Calculated properties

Mn4O3S3 [R32, #155] was studied in r2SCAN (remark: doubtful: the gap is so narrow that the bands may be crossed or inverted), where its theoretical direct band gap equals 0.325 eV.

Within revPBE+D3(BJ), rocksalt CaS is found to have a theoretical direct band gap of 3.179 eV. Measurements on it find a smallest direct gap of 5.34 eV (NaCl structure, 2 K, at X).

SrCaF4 [P4/mmm] was studied in LDA, where its theoretical direct band gap equals 6.698 eV.

CdZnSSe [P3m1] was studied in PBE, where its theoretical direct band gap equals 0.765 eV. As measured, Cd0.5Zn0.5S0.5Se0.5 (wurtzite, P63mc) has a band gap of 2.45 eV (film, 300 K, optical transmission).

Li8PbO6 [R-3] (-3% biaxial strain in the (11-20) plane, other dimensions held) was studied in HSE06@PBE, where its theoretical direct band gap equals 4.572 eV.

Within HSE06@PBE, MgPb4Se3Te2 [Cm, #8] ([100]–[010] shear strain: +0.75%) is found to have a theoretical direct band gap of 1.312 eV.

OsSnSe [Pmn2_1, #31] (in the OsSnS lattice) was studied in GW (G0W0@PBE), where its theoretical direct band gap equals 1.334 eV.

YIn2GaO6 [R3, #146] (uniaxial [1-100] strain of +2%) was studied in r2SCAN, where its theoretical direct band gap equals 2.687 eV.

Within LAK, ordered CdSe0.5Te0.5 [P3m1, #156] is found to have a theoretical direct band gap of 0.745 eV.

BiAlS3 [R3c] (at 0.5 GPa) was studied in PBE0, where its theoretical direct band gap equals 3.188 eV.

CdZnS2 [P3m1] (-3.6% uniaxial strain along [0001], other dimensions held) was studied in HSE06@PBE, where its theoretical direct band gap equals 2.639 eV.

Within PBEsol, PbSnS3 [Pnma] is found to have a theoretical direct band gap of 1.044 eV. Experimentally, PbSnS3 (Pnma) has a band gap of 1.05 eV (orthorhombic).

GeSi2N4 [P21/m] was studied in RPBE, where its theoretical direct band gap equals 3.575 eV.

Within HSE06, ordered AlP0.5As0.5 [Pmn2_1, #31] is found to have a theoretical direct band gap of 2.396 eV.

Within HSE06, Ge3Si5 [Pmm2] (+4.5% biaxial strain in the (001) plane, other dimensions held) (remark: doubtful: the step to a band edge, which was taken from another method's bands, may not hold here) is found to have a theoretical direct band gap of 0.932 eV.

Within HSE03, low quartz (SiO2) ((11-20) plane strained biaxially by +2%) is found to have a theoretical direct band gap of 7.368 eV. In experiments on unstrained SiO2 (P42/mnm), the optical gap is 8.75 eV (single crystal, 290 K, optical absorption threshold).

Within HSE06, Pb2HfTiO6 [P4/mmm] is found to have a theoretical direct band gap of 2.839 eV.

Within HSEsol, AgCuHgI4 [P222, #16] ((001) plane strained biaxially by +2%) is found to have a theoretical direct band gap of 1.517 eV.

Na3LiS4 [P-3m1] (+2.4% biaxial strain in the (0001) plane) was studied in HSE06@PBE, where its theoretical direct band gap equals 2.547 eV.

Within revPBE, 6H-SiC (P63mc symmetry prior to optimization) is found to have a theoretical direct band gap of 3.138 eV. Experimentally, SiC (3C, F-43m) has a smallest direct gap of 6.0 eV (298 K).

Within r2SCAN, LaYScAlO6 [R3, #146] ((10-10) plane strained biaxially by +2.4%) is found to have a theoretical direct band gap of 5.085 eV.

Within PBE+D3, ordered AlSe0.5S0.5 [R3m, #160] is found to have a theoretical direct band gap of 2.408 eV.

Within GW (G0W0@PBEsol), ordered Hf0.25Zr0.25Ti0.5O2 [P-4m2, #115] is found to have a theoretical direct band gap of 4.228 eV.

Within revPBE+D3(BJ), wurtzite AlP ((0001) plane strained biaxially by +1%) is found to have a theoretical direct band gap of 2.419 eV. In experiments on unstrained AlP (F-43m), the smallest direct gap is 3.6 eV (298 K).

ordered K0.8Na0.2Cl [I4/m, #87] (at p = 4 GPa) was studied in PBE, where its theoretical direct band gap equals 5.538 eV.

ordered MoS0.5Se1.5 [P3m1, #156] was studied in GW (G0W0@PBE) (remark: doubtful), where its theoretical direct band gap equals 2.536 eV.

Ge3Si [P-4m2] (-0.75% uniaxial strain along [100]) was studied in GFN1-xTB (tight binding) (remark: doubtful: the gap is so narrow that the bands may be crossed or inverted), where its theoretical direct band gap equals 0.255 eV.

w-BN was studied in LDA, where its theoretical direct band gap equals 8.124 eV. As measured, BN (hexagonal (layered), P63/mmc) has a smallest direct gap of 6.42 eV (film, 300 K, photocurrent excitation spectroscopy).

A 2D slab of ordered MgBr1.5Cl0.5 was studied in PBE0@PBE, where its theoretical direct band gap equals 5.521 eV.

CdHgBr4 [P-4m2] (-1% biaxial strain in the (001) plane) was studied in PBE+D3(BJ), where its theoretical direct band gap equals 1.722 eV.

Na3HF2 [C2/m, #12] (uniaxial [100] strain of +0.8%) was studied in rev-vdW-DF2, where its theoretical direct band gap equals 4.224 eV.

Within r2SCAN, CaLaAlO4 [I4mm, #107] ((110) plane strained biaxially by +2%) is found to have a theoretical direct band gap of 3.735 eV.